Ba4O3I2 in #72; r2SCAN meta-GGA; atomic volume 30.1 Å³ per atom
Cs4PbO4 in P-1; r2SCAN meta-GGA; atomic volume 26.8 Å³ per atom; vs experiment: Cs4PbO4 (P21/c): volume 26.64 Å³/atom (diffraction)
NdThOs3Si3 in #129; DFT (PBEsol); atomic volume 18.2 Å³ per atom
YbI2 in #62; r2SCAN+rVV10; atomic volume 34.8 Å³ per atom
pyrite-type SiP2; r2SCAN+rVV10; atomic volume 15.6 Å³ per atom; vs experiment: volume 15.28 Å³/atom (diffraction)
Li4LaTe3 in #166; DFT (PBE); atomic volume 25.7 Å³ per atom
Li10Zn7Pb3 in #5; r2SCAN meta-GGA; atomic volume 16.4 Å³ per atom
GdPt in #141; r2SCAN meta-GGA; atomic volume 22.8 Å³ per atom; vs experiment: GdPt (Pnma): volume 22.25 Å³/atom (diffraction)
Zr2Cu3Be14 in R-3m; r2SCAN meta-GGA; atomic volume 10.1 Å³ per atom
NaAgIn2Te4 in I-4; r2SCAN+rVV10; atomic volume 35.5 Å³ per atom
K2Pd3Pb4 in #166; r2SCAN meta-GGA; atomic volume 27.1 Å³ per atom
chalcopyrite AgFeSe2 in #122; HSE06 hybrid DFT; atomic volume 24.6 Å³ per atom
YPtSi in #187; r2SCAN meta-GGA; atomic volume 19.1 Å³ per atom
zinc-blende MgSe; r2SCAN+rVV10; atomic volume 26.0 Å³ per atom
Cs3BiCl6 in #14; r2SCAN+rVV10; atomic volume 37.9 Å³ per atom; vs experiment: Cs3BiCl6 (C2/c): volume 36.04 Å³/atom (diffraction)
LiCo2F7 in C2/c; r2SCAN+U; atomic volume 10.8 Å³ per atom
Cs3Zn4Sb5O18 in P-62c; r2SCAN+rVV10; atomic volume 17.3 Å³ per atom
RbKO in #166; vdW-DF3-opt2; atomic volume 25.6 Å³ per atom
GaSCl in #109; DFT (PBE); atomic volume 25.9 Å³ per atom
As2SeS in P1; r2SCAN+rVV10; atomic volume 25.6 Å³ per atom
Cs2NaMoBr6 in Fm-3m; r2SCAN+rVV10; atomic volume 32.4 Å³ per atom
KAg3Te2 in #150; r2SCAN+rVV10; atomic volume 29.9 Å³ per atom; vs experiment: KAg3Te2 (C2/m): volume 27.66 Å³/atom (diffraction)
MgZr5V4F30 in #148; r2SCAN+U; atomic volume 16.4 Å³ per atom
Cs2Cu2SnSe4 in C222; HSE06 hybrid DFT; atomic volume 30.3 Å³ per atom
HfZrCuP2 in P-3m1; r2SCAN meta-GGA; atomic volume 16.2 Å³ per atom
Gd2MnFeC4 in #38; r2SCAN meta-GGA; atomic volume 12.8 Å³ per atom
Y3Bi4O8Cl5 in #99; r2SCAN+rVV10; atomic volume 17.1 Å³ per atom
W6Ni9Be14 in #225, spin-unpolarized; r2SCAN meta-GGA; atomic volume 9.9 Å³ per atom
TiOF in #59; DFT (PBE); atomic volume 13.2 Å³ per atom
KInS2 in #122; HSEsol; atomic volume 28.2 Å³ per atom; vs experiment: KInS2 (C2/c): volume 27.91 Å³/atom (diffraction)
MnPtO4 in I41md; DFT (PBEsol); atomic volume 9.9 Å³ per atom
MnFeVO4 in #74; r2SCAN+U; atomic volume 11.0 Å³ per atom